Computed values

DFT-PBEsol run on As4Al2NSb5 in Pm, No. 6, in the unit cell of In4Al2NSb5 finished: average DOS within approximately ±0.4 eV of the Fermi level = 0.364 states/eV per atom
SOGGA11 run on Pd2Co3 in R-3m, No. 166, non-spin-polarized finished: average DOS within approximately ±0.4 eV of the Fermi level = 2.348 states/eV per atom
DFT-r2SCAN run on Ta4CO2N in P4/mmm, No. 123 finished: average DOS within approximately ±0.4 eV of the Fermi level = 0.414 states/eV per atom
PBEsol+SOC run on Sn3Np in P4/mmm, No. 123, (100)-plane biaxial strain: +0.5% finished: average DOS within approximately ±0.4 eV of the Fermi level = 1.458 states/eV per atom, highest spin moment of any atom = 3.223 μ_B, highest atom-resolved orbital moment mL in absolute value = 2.913 μ_B; vs experimental value: unstrained Sn3Np (AuCu3 type, Pm-3m): ordered moment 0.29 μB (for Np, from Mössbauer effect, not neutrons)
LAK run on Y3As2Bi in P-3m1, No. 164, P-3m1 configuration, 33% heteroatomic pairs finished: average DOS within approximately ±0.4 eV of the Fermi level = 0.166 states/eV per atom
OFR2 run on Ga2NbZr3C2 in P3m1, No. 156 finished: average DOS within approximately ±0.4 eV of the Fermi level = 0.367 states/eV per atom
HISS run on Ca2CoPt3 in C2/m finished: average DOS within approximately ±0.4 eV of the Fermi level = 0.361 states/eV per atom, highest spin moment of any atom = 2.012 μ_B
DFT-PBEsol run on Sn2CdPbTeSe3 in Pmmm, No. 47 (remark: doubtful) finished: average DOS within approximately ±0.4 eV of the Fermi level = 0.117 states/eV per atom
r2SCAN+SOC run on TiZr2HfN4 in Pmmm, No. 47 finished: average DOS within approximately ±0.4 eV of the Fermi level = 0.349 states/eV per atom
DFT-PBEsol run on Bi2Sn2InTl in P1, No. 1 (remark: doubtful) finished: average DOS within approximately ±0.4 eV of the Fermi level = 0.476 states/eV per atom
TM run on Mo2WTaSe8 in Imm2, No. 44 finished: average DOS within approximately ±0.4 eV of the Fermi level = 0.271 states/eV per atom
DFT-r2SCAN run on Zr7C3N4 in R-3m finished: average DOS within approximately ±0.4 eV of the Fermi level = 0.259 states/eV per atom
vdW-DF3-opt1 run on PdTiGe in Pnma, No. 62, (100)-plane biaxial strain: -1.5% finished: average DOS within approximately ±0.4 eV of the Fermi level = 0.456 states/eV per atom
DFT-PBEsol run on Ni2NpSi2 in I4/mmm, No. 139 (remark: doubtful: the average over energy may be far from the value at the Fermi level itself, and can even change the other way) finished: average DOS within approximately ±0.4 eV of the Fermi level = 1.658 states/eV per atom
TM run on Ga2SbP2As in Pmm2, No. 25, in the unit cell of Ga2AlP2As finished: average DOS within approximately ±0.4 eV of the Fermi level = 0.454 states/eV per atom
HSE06+D3(BJ) run on Nb3TiS4Se4 in P3m1, No. 156 finished: average DOS within approximately ±0.4 eV of the Fermi level = 0.191 states/eV per atom, spin polarization near the Fermi level = -51.15 %, highest spin moment of any atom = 0.566 μ_B
DFT-r2SCAN run on Ni5In2 in Cccm, +3% biaxial strain in the (001) plane finished: average DOS within approximately ±0.4 eV of the Fermi level = 1.016 states/eV per atom, E_strain = 18.47 meV per atom, direction-averaged in-plane stress σip (positive for tension) = 7.015 GPa
DFT (LDA) run on Al3Ga3N4As2 in P3m1, No. 156, in the unit cell of Ga3Al3N4P2 finished: average DOS within approximately ±0.4 eV of the Fermi level = 0.124 states/eV per atom
revTPSS run on CrYB4 in Cmmm, No. 65 finished: average DOS within approximately ±0.4 eV of the Fermi level = 0.215 states/eV per atom
DFT-r2SCAN run on TaNbB4 in Immm finished: average DOS within approximately ±0.4 eV of the Fermi level = 0.302 states/eV per atom, ΔE vs. P6/mmm order = -0.463 meV per atom
DFT-HSE06 run on Ag2CoSb8 in P-1, No. 2 finished: average DOS within approximately ±0.4 eV of the Fermi level = 0.377 states/eV per atom
rev-vdW-DF2 run on Sn3TaS8 in P-3m1, No. 164 finished: average DOS within approximately ±0.4 eV of the Fermi level = 0.198 states/eV per atom
SOGGA run on MnCoGe in Pnma, +2.25% shear strain between [100] and [001] finished: average DOS within approximately ±0.4 eV of the Fermi level = 0.630 states/eV per atom, spin polarization near the Fermi level = -30.14 %, highest spin moment of any atom = 3.036 μ_B; vs experimental value: unstrained MnCoGe (Pnma): ordered moment 3.54 μB (for Mn, 1.2 K, neutron powder diffraction)
DFT-r2SCAN run on CuRu9Fe2 in P4/mmm, No. 123, (001)-plane biaxial strain: +0.75% (remark: doubtful) finished: average DOS within approximately ±0.4 eV of the Fermi level = 1.006 states/eV per atom, spin polarization near the Fermi level = -5.74 %, highest spin moment of any atom = 2.712 μ_B, E_strain = 1.541 meV per atom, direction-averaged in-plane stress σip (positive for tension) = 2.654 GPa